CsRbAu2 (Cmcm)
functional: PBE
atomic volume: 53.0 Å³/atom

Ta4O7Cl5 (Pmmm)
functional: r2SCAN
atomic volume: 29.9 Å³/atom

PmAg4Zn2 (I4/mmm, no. 139)
functional: r2SCAN
atomic volume: 18.5 Å³/atom

ordered PtCd0.75Zn0.25 (P4/mmm, no. 123)
functional: r2SCAN
atomic volume: 16.3 Å³/atom

CdFeO2 (C2/m, no. 12)
functional: r²SCAN+U
atomic volume: 11.7 Å³/atom

BaBe4As2Se2 (Amm2, no. 38)
functional: rev-vdW-DF2
atomic volume: 21.1 Å³/atom

Ge2SiO6 (C2, no. 5)
functional: r²SCANh
atomic volume: 13.2 Å³/atom

CsCdBSe3 (Aem2, no. 39)
functional: r2SCAN
atomic volume: 31.9 Å³/atom

TlRaCl3 (Pnma, no. 62)
functional: r2SCAN
atomic volume: 34.3 Å³/atom

LiH6AsO6 (P1, no. 1)
functional: r²SCAN+rVV10
atomic volume: 7.1 Å³/atom

Cu(OH)F (Pna2_1, no. 33)
functional: r2SCAN
atomic volume: 8.7 Å³/atom
experiment: Cu(OH)F (P21/c): volume 9.87 Å³/atom (diffraction)

CsSnBi (Imm2, no. 44)
functional: r²SCAN+rVV10
atomic volume: 49.7 Å³/atom

Ni3Zr4S8 (Cm, no. 8)
functional: r2SCAN
atomic volume: 18.1 Å³/atom

KVMoF6 (Pmmm, no. 47)
functional: r²SCAN+U+rVV10
atomic volume: 15.5 Å³/atom

Sr6Sn2NH (Fm-3m, no. 225)
functional: PBE
atomic volume: 29.2 Å³/atom

FeW2ReCl12 (P-31m, no. 162)
functional: r²SCAN+U+rVV10
atomic volume: 24.5 Å³/atom

HfCo3B2 (Cmmm, no. 65), spin-restricted
functional: PBE
atomic volume: 10.2 Å³/atom
experiment: HfCo3B2 (P6/mmm): volume 10.27 Å³/atom (diffraction)

KCrO2 (Fd-3m)
functional: r²SCAN+U
atomic volume: 11.9 Å³/atom
experiment: KCrO2 (R-3m): volume 11.97 Å³/atom (diffraction)

Fe2VO5 (C2/m, no. 12)
functional: r²SCAN+rVV10
atomic volume: 12.8 Å³/atom

Hf6Ru3Au4Sn7 (R3)
functional: r2SCAN
atomic volume: 22.6 Å³/atom

BaB2C2 (I4/mcm, no. 140)
functional: r2SCAN
atomic volume: 13.3 Å³/atom

BaCoBeAs2 (I-4m2, no. 119)
functional: PBE
atomic volume: 19.7 Å³/atom

ordered K1.25Na0.75PtAs2 (Pmm2, no. 25)
functional: r²SCAN+rVV10
atomic volume: 24.8 Å³/atom

Ba7O2(O2)5 (I4mm, no. 107)
functional: r2SCAN
atomic volume: 18.1 Å³/atom